Calculated properties

crystal, space group, case, measured, functional, calculated energy gap [eV]
Al₂BP₂As, I4̄m2, +2% uniaxial strain along [100], -, r2SCAN, 0.9
BaSrAl2Ga2O8, P-3, "+1% biaxial strain in the (0001) plane, other dimensions held", -, HSE06, 5.3
magnesium carbonate (MgCO₃), P321, -1% uniaxial strain along [0001], -, PBEsol, 4.8
Ru4CuPtAl6, C2/m, -, -, HSE06, 0.0
wurtzite-derived Mg₂PN₃, -, -, "band gap 5.3 eV (powder, N K-edge X-ray emission and absorption spectroscopy)", HSE06, 5.1
HfNbCN, R3m, -, -, HSE06, 0.0
La₂PdZn, Amm2, -, -, HSE06, 0.0
ScSb₂Se₂S₂Br, C2/m, +2% uniaxial strain along [010], -, MN12-L, 1.6
YZr3N4, Pm-3m, -, -, OFR2, 0.0
TaWAs₂, Imm2, -, -, HSE06, 0.0
Sc₂ZnIn, Fm3̄m, on the lattice of Sc2ZnAl, -, HSEsol, 0.0
ordered Mg₀.₅Cd₀.₅O, R3m, at 4 GPa, -, LDA, 0.8